Calculated properties

r2SCAN+rVV10 gives GeS₂F₁₂ in Pnnm a calculated smallest direct gap of 5.89 eV.

DFT-HSE06 gives KInO₂ in R3̄m a calculated smallest direct gap of 3.87 eV.

DFT-HSE06 gives TlScS₂ in P6₃/mmc a calculated smallest direct gap of 2.68 eV.

DFT-HSE06 predicts that ordered Mg₀.₂₅Cd₀.₇₅Sb₂ in C222 has a calculated smallest direct gap of 0.71 eV.

DFT-r2SCAN gives Se₂S in P2₁/c a calculated smallest direct gap of 1.99 eV.

r2SCAN+U gives BiNi₂Au₅O₁₂ in Cm a calculated smallest direct gap of 0.43 eV and a calculated energy gap including spin-orbit interaction of 0.45 eV.

DFT-HSE06 gives NaLiBrCl in R3m a calculated smallest direct gap of 5.85 eV.

DFT-r2SCAN predicts that Tl₂Pb₂O₃ in P2₁/c has a calculated smallest direct gap of 0.79 eV.

DFT-HSE06 predicts that Na₃HSe in Pm3̄m has a calculated smallest direct gap of 4.00 eV.

DFT-HSE06 gives NSOF7 in P1 a calculated smallest direct gap of 5.45 eV.

DFT-HSE06 gives NbNF₂ in I4cm a calculated smallest direct gap of 2.27 eV.

DFT-HSE06 predicts that KCaSiH3Br2 in Pna21 has a calculated smallest direct gap of 4.23 eV, a D_calc of 2.36 g/cm^3 and an energy above the lowest-energy combination of other phases of 83 meV atom⁻¹.

DFT-HSE06 gives Cd₃Te₂S in P3m1 a calculated smallest direct gap of 0.99 eV.

DFT-HSE06 predicts that Li₆MgCl₈ Suzuki phase has a calculated smallest direct gap of 7.50 eV, a D_calc of 2.13 g/cm^3 and an energy above the lowest-energy combination of other phases of 17 meV atom⁻¹.

DFT-HSE06 predicts that CsAg3Hg2SnAs4Se12 in P1 has a calculated smallest direct gap of 1.47 eV and a calculated energy gap including spin-orbit interaction of 1.44 eV.

Measurements on CsGeI3 (R3m) find a band gap of 1.6 eV. DFT-HSE06 gives rhombohedral cesium germanium iodide a calculated smallest direct gap of 1.11 eV and a calculated energy gap including spin-orbit interaction of 1.00 eV.

In the lab, AgInO2 (R-3m) shows a smallest direct gap of 3.0 eV (3-layer polytype, powder, diffuse reflectance) and a band gap of 1.92 eV (α, delafossite). DFT-HSE06 gives delafossite AgInO2 in R-3m a calculated smallest direct gap of 2.52 eV and a calculated energy gap including spin-orbit interaction of 1.61 eV.

Experiment gives Cu2SiTe3 (phase not stated) a density of 5.47 g/cm³. DFT-HSE06 predicts that Cu₂SiTe₃ in P4₂/mnm has a calculated smallest direct gap of 1.51 eV, a D_calc of 5.38 g/cm^3 and an energy above the lowest-energy combination of other phases of 39 meV atom⁻¹.

DFT-HSE06 gives CaGeTe₂ in R3̄m a calculated smallest direct gap of 2.08 eV.

When CuGaS0.5Se1.5 (alloy, I-42d) is measured, the optical gap is 1.67 eV (absorption). DFT-HSE06 predicts that Cu₂Ga₂Se₃S in C2 has a calculated smallest direct gap of 1.55 eV, a D_calc of 5.22 g/cm^3 and an energy above the lowest-energy combination of other phases of 5 meV atom⁻¹.

When SrTaO2N (alloy, I4/mcm) is measured, the band gap is 2.2 eV. When SrTaO2N (tetragonal perovskite, I4/mcm) is measured, the band gap is 2.1 eV (powder, diffuse reflectance). r2SCANh gives SrTaO2N in Cc a calculated smallest direct gap of 2.33 eV, a calculated energy gap including spin-orbit interaction of 2.27 eV, a D_calc of 7.98 g/cm^3 and an energy above the lowest-energy combination of other phases of -36 meV atom⁻¹.

DFT-HSE06 gives Ca₂Ge₃O₈ in C2/m a calculated smallest direct gap of 5.38 eV and a calculated energy gap including spin-orbit interaction of 5.06 eV.

As measured, MoO3 (orthorhombic alpha-MoO3, Pnma) has a smallest direct gap of 3.2 eV (nanostructure, diffuse reflectance spectroscopy). DFT-HSE06 gives β′-MoO3 in P21/c a calculated smallest direct gap of 2.75 eV.

DFT-HSE06 predicts that GaAl4N5 in R3m has a calculated smallest direct gap of 4.55 eV, a calculated energy gap including spin-orbit interaction of 4.11 eV, a D_calc of 3.88 g/cm^3 and an energy above the lowest-energy combination of other phases of 27 meV atom⁻¹.